The (0001) surface of Mg6Ir2Rh (P-3m1) (8.4 Å film) was studied in vdW-DF2, where its density of states within about 0.2 eV of the Fermi energy equals 0.427 states/eV per atom.
A (110)-oriented film of ScPt (approximately 14 Å thick, with Ni on the outermost Pt sites) was studied in r²SCAN, where its WF equals 3.48 eV.
the Y2IrSi(010) surface (Amm2) (10.3 Å slab) was studied in TASK, where its density of states within about 0.2 eV of the Fermi energy equals 0.597 states/eV per atom.
Within GGA-PBEsol, the MgCd5Te6(010) surface (Cm) (13.7 Å slab) is found to have a surface energy of 0.27 J/m².
Within GGA-PBEsol, the Rh2AgSn4(10-11) surface (R-3m) (7.3 Å slab) is found to have a surface energy of 0.90 J/m².
Within PET-OMat-S (machine-learned potential), a titanium dopant on a manganese site in MnCoNi2 (P4/mmm) (1 in every 8 substituted) is found to have a substitution energy of -1.20 eV.
Within HSE, the (110) surface of NbRhCoGa (F-43m) (6.4 Å film) (remark: doubtful: it includes the strain energy of another functional's geometry) is found to have a surface energy of 2.41 J/m².
Within HSE, the TiNb2Mo3(010) surface (Amm2) (9.1 Å slab) is found to have a WF of 4.69 eV.
A sulfur dopant on an oxygen site (next to 1 Li) in LiYMo3O8 (P3m1) (1 in every 24 substituted) was studied in HSE, where its calculated largest Eg near the Fermi energy equals 2.571 eV and its calculated E_LUMO − E_HOMO equals 2.571 eV.
LaYGa2O6 (R32) was studied in r²SCAN, where its electron effective mass equals 0.51 m₀.
A neutral Te vacancy (site 1 of 4) in Mg3Zn5Se4Te4 (Pm) (32-atom cell, from the pure elements) was studied in PET-OMAD-S (machine-learned potential), where its formation enthalpy equals 2.80 eV.
Mo3Ir (Pm-3n) was studied in SCAN+rVV10, where its density of states within about 0.4 eV of the Fermi energy equals 1.000 states/eV per atom.
Within PET-OMat-S (machine-learned potential), ordered Mg0.4Cd0.6S (I-4m2) is found to have a V/N of 24.9 Å3/atom.
PdAu6In2 (C2/m) was studied in r²SCAN, where its closest atom–atom distance equals 2.834 Å.
A bromine dopant on an iodine site (site 2 of 3) in ZrI2Cl (Amm2) (1 in every 16 substituted) was studied in r2SCAN+SOC (remark: doubtful: it includes the strain energy of another functional's geometry), where its substitution energy equals -0.60 eV.
A rhodium dopant on a cobalt site in HfCo2B2 (I4/mmm) (dopant: Rh, 25%) was studied in rev-vdW-DF2, where its density of states within about 0.4 eV of the Fermi energy equals 0.448 states/eV per atom.
Within r²SCAN, the Ag5Se(10-10) surface (P-62m) (4.4 Å slab) is found to have a WF of 4.21 eV.
Within GGA-PBEsol, the TaNi4P2(001) surface (P4_2/mnm) (7.0 Å slab) is found to have a WF of 4.85 eV.
Within GGA-PBEsol, a neutral missing yttrium atom (site 2 of 2) in Y3MoC3 (Cmcm) (supercell of 28 atoms) is found to have a density of states within about 0.4 eV of the Fermi energy of 0.320 states/eV per atom.
An iron dopant on a platinum site (site 1 of 2) in VPt3S8 (P-3m1) (1 in every 9 substituted) was studied in HSE (remark: doubtful: it includes the strain energy of another functional's geometry), where its substitution energy equals 1.24 eV.
Within LDA, a phosphorus dopant on a tellurium site (next to 2 Cd and 2 Zn) in Cd3Zn2SeTe4 (F222) (1 in every 12 substituted) is found to have a calculated largest Eg near the Fermi energy of 0.564 eV and a calculated E_LUMO − E_HOMO of 0.000 eV.
Within r²SCAN, the neutral calcium self-interstitial in CaMg8Al4 (C2/m) (supercell of 26 atoms) is found to have a max. displacement of host atoms of 2.621 Å.
Within r²SCAN, double perovskite Ba2YOsO6 (remark: not the ground state) is found to have a formation energy of -2.77 eV per atom.
Te substituting for Zn in ilmenite-type ZnSnO3 (R-3) (1 in 8) was studied in r2SCANh, where its calculated largest Eg near the Fermi energy equals 1.919 eV and its calculated E_LUMO − E_HOMO equals 1.919 eV. As measured, undoped ZnSnO3 (R-3) has an optical gap of 3.7 eV (at an unstated temperature, by optical absorption).